| crystal | space group | system | theory | remark | result | measured |
|---|---|---|---|---|---|---|
| Sr2CoCuP2 | P-6m2 | neutral P vacancy (next to 3 Cu), 24-atom cell | GGA-PBEsol | doubtful | M_tot per cell 3.084 Bohr magnetons | - |
| Mg5ZnO6 | P4/mmm | neutral zinc antisite on the magnesium site (site 3 of 3), 48-atom cell, chemical potentials of the pure elements | r²SCAN+D3(BJ) | - | formation energy 3.0 eV | - |
| KAuC2 | P4/mmm | cadmium atom occupying a gold lattice site, 1 of 8 replaced | r²SCAN | - | unit-cell parameter a 4.227 Å; c 5.202 Å; average distance from the dopant site to its 2 nearest neighbors 2.009 Å; relative change in mean atomic volume -0.993 % | - |
| wurtz-stannite Cu2HgSiS4 | - | titanium atom occupying a mercury lattice site, 1 of 4 replaced | r²SCAN+rVV10 | - | M_tot per cell 1.997 Bohr magnetons; maximum local spin moment 1.488 Bohr magnetons | - |
| LaIrSiN | P4/nmm | phosphorus atom occupying a nitrogen lattice site, 1 of 8 replaced | LDA | doubtful: it includes the strain energy of another functional's geometry | energy of substitution 1.7 eV | - |
| InB2P2As | P3m1 | Sb substituting for As, 1 in 4 | r²SCAN+SOC | - | energy of substitution 0.8 eV | - |
| ordered Hf0.5Zr0.5S1.75Se0.25 | P3m1 | phosphorus atom occupying a sulfur lattice site (site 1 of 7), 1 of 28 replaced | PET-OMat-S+D3(BJ) (machine-learned potential) | - | energy of substitution 2.6 eV | - |
| Al4NP3 | Amm2 | Ga substituting for Al (next to 4 P), 1 in 24 | PET-MAD-S 1.6 (machine-learned potential) | - | energy of substitution 0.4 eV | - |
| Sr3AlO | Pm-3m | - | SCAN | - | DOS near EF (about ±0.4 eV) 0.655 states/eV per atom | - |
| HfSbTe | Immm | - | SevenNet-0 (machine-learned potential) | doubtful: it relaxed to a cell whose proportions differ from the given one's by over 8% | cell volume per atom 26 Å3/atom | - |
| MgCd2Se3 | Cm | sulfur atom occupying a selenium lattice site (site 2 of 6), 1 of 12 replaced | MACE-MPA-0 (machine-learned potential) | - | energy of substitution -0.1 eV | - |
| Ge3STe2 | P1 | neutral Te vacancy (site 2 of 4), 48-atom cell, from the pure elements | HSE | doubtful: it includes the strain energy of another functional's geometry | formation energy 1.1 eV | - |
| Au4Cu | I4/mmm | (101) surface, 11.3 Å film | EV93 | - | work function Φ 4.3 eV | - |
| ordered Mg0.4Zn0.6S0.8Se0.2 | Cm | neutral magnesium vacancy (next to 3 S and 1 Se), supercell size: 30 atoms | optB88-vdW | doubtful: the moment doesn't fit the electron count, so bands are partly filled on this k-mesh | M_tot per cell 1.487 Bohr magnetons; maximum local spin moment 0.314 Bohr magnetons | - |
| Sc5Ag4Al | P4/mmm | (110) surface plane, t_film = 4.8 Å | r²SCAN+D3(BJ) | - | surface formation energy 1.5 J/m^2 | - |
| Ti3VFe4 | P4/mmm | - | GGA-PBEsol | - | polycrystalline transverse sound velocity 3.606 km/s; Debye temperature (elastic) 522.6 K | - |
| ordered Sn0.5Si0.5O2 | Cmmm | germanium atom occupying a silicon lattice site, 1 of 4 replaced | r²SCAN | - | energy of substitution 2.7 eV | - |
| YHf2N3 | - | (11-20) thin film, thickness ≈ 10 Å, indices referred to the ordered cell, Er substituted for the outermost Y | GGA-PBEsol | doubtful | net magnetization 0.2 μB per atom | - |
| Ni3Cu | C2/m | (010) surface, 4.9 Å film | HISS | doubtful: the run may have ended in a false, metastable or unconverged electronic or spin state | DOS near EF (about ±0.2 eV) 0.240 states/eV per atom; spin polarization near EF 4.56 %; maximum local spin moment 0.981 Bohr magnetons | - |
| ScRuCoP2 | I-4m2 | (100) surface, 5.7 Å film | HSE | - | DOS near EF (about ±0.2 eV) 0.407 states/eV per atom | - |
| Zr2IrP | P21/m | (001) surface plane, t_film = 7.1 Å | LDA | - | work function Φ 2.4 eV | - |
| BaH4O2Br2 | C2/c | neutral hydrogen vacancy (site 2 of 2), supercell size: 36 atoms | PBE0 | - | calculated gap between the highest occupied and lowest unoccupied levels 3.329 eV; M_tot per cell 1 Bohr magnetons; maximum local spin moment 0.506 Bohr magnetons | - |
| LaScIn | P4/nmm | - | r²SCAN+SOC | - | formation energy per atom -0.5 eV/atom | - |
| Au6Ag2Zn3 | C2/m | Hg substituting for Ag, 1 in 6 | r²SCAN | - | average distance from the dopant site to its 12 nearest neighbors 2.967 Å; relative change in mean atomic volume 0.810 % | - |
| RhCo6 | I4/mmm | - | GGA-PBEsol | - | DOS near EF (about ±0.4 eV) 1.258 states/eV per atom; spin polarization near EF -42.61 %; maximum local spin moment 1.699 Bohr magnetons | - |
| Mg4IrCu2 | R-3m | - | r²SCAN+SOC | - | calculated band gap 0.0 eV | - |
| Y5Ag2In | I4/mcm | mercury atom occupying an indium lattice site, 1 of 4 replaced | HSE03 | - | DOS near EF (about ±0.4 eV) 1.027 states/eV per atom | - |
| C15 TaCo2 | - | vanadium atom occupying a cobalt lattice site, 1 of 16 replaced | r²SCAN | - | DOS near EF (about ±0.4 eV) 1.035 states/eV per atom; spin polarization near EF 0.06 %; M_tot per cell 23.01 Bohr magnetons; maximum local spin moment 1.523 Bohr magnetons | - |
| AlB2 | P6/mmm | (10-11) surface, 18.3 Å film | optB88-vdW | - | DOS near EF (about ±0.2 eV) 0.096 states/eV per atom | - |
| ordered ZnSe0.5Te0.5 | Cm | neutral lithium interstitial defect, 36-atom cell, chemical potentials of the pure elements | GGA-PBEsol | doubtful | formation energy 0.1 eV | - |
| Nb5Te4 | I4/m | - | PET-OMat-S (machine-learned potential) | - | cell volume per atom 23 Å3/atom | volume = 21.63 Å³/atom (diffraction) |
| RhPt8Al2 | C2/m | (001) surface plane, t_film = 11.8 Å | r²SCAN+SOC | - | DOS near EF (about ±0.2 eV) 0.811 states/eV per atom | - |